Computed values

monoclinic Li₂MnSe₄Zr (No. 10), spins alternating (001) planes
functional: SOGGA
magnetic moment per atom: 0.00 Bohr magnetons per atom

tetragonal Au₉Hf₂Mn (No. 123)
functional: r2SCAN
magnetic moment per atom: 0.41 Bohr magnetons per atom

tetragonal Fe₅Nb₄Sc (No. 123), -1.2% uniaxial strain along [100]
functional: vdW-DF2
magnetic moment per atom: 0.28 Bohr magnetons per atom

perovskite FeO₃Sr
functional: SCAN
magnetic moment per atom: 0.79 Bohr magnetons per atom
measured: saturation moment per atom 0.7 μB (in a saturating field, 4 K, pulsed-field magnetization along [111])

monoclinic CoGaLuO₄ (No. 8)
functional: vdW-DF-cx
magnetic moment per atom: 0.00 Bohr magnetons per atom

orthorhombic FeNi₆Rh (No. 69)
functional: GAM
magnetic moment per atom: 1.00 Bohr magnetons per atom

tetragonal BrCs₂F₆Fe (No. 139), spins alternating (001) planes
functional: N12-SX
magnetic moment per atom: 0.00 Bohr magnetons per atom

La3TiAl2O9 (P-3m1), +3% biaxial strain in the (11-20) plane, other dimensions held
functional: PBEsol
magnetic moment per atom: 0.06 Bohr magnetons per atom

rhombohedral Co₃Ni₃Ru (No. 160)
functional: BEEF-vdW
magnetic moment per atom: 0.94 Bohr magnetons per atom

CoNi2Ga (P4/mmm)
functional: LDA
magnetic moment per atom: 0.42 Bohr magnetons per atom

cubic ordered PuAs₀.₇₅P₀.₂₅ (No. 221)
functional: HSE06
remark: doubtful: the cells may be in different spin or electronic states, so their differences needn't come from the stated change
magnetic moment per atom: 2.49 Bohr magnetons per atom

rhombohedral CuF₆Sc (No. 166)
functional: HSE06
magnetic moment per atom: 0.25 Bohr magnetons per atom

trigonal H₆InMnV (No. 149)
functional: optB86b-vdW
magnetic moment per atom: 0.11 Bohr magnetons per atom

orthorhombic Cr₂N₅Nb₂Ta (No. 44), at 10 GPa
functional: PBEsol
magnetic moment per atom: 0.44 Bohr magnetons per atom

Co3PdPt2 (Amm2), spins alternating (110) planes
functional: HSE06
magnetic moment per atom: 0.00 Bohr magnetons per atom

tetragonal CaCrRh₂ (No. 123), at 3 GPa
functional: HSE06
magnetic moment per atom: 0.73 Bohr magnetons per atom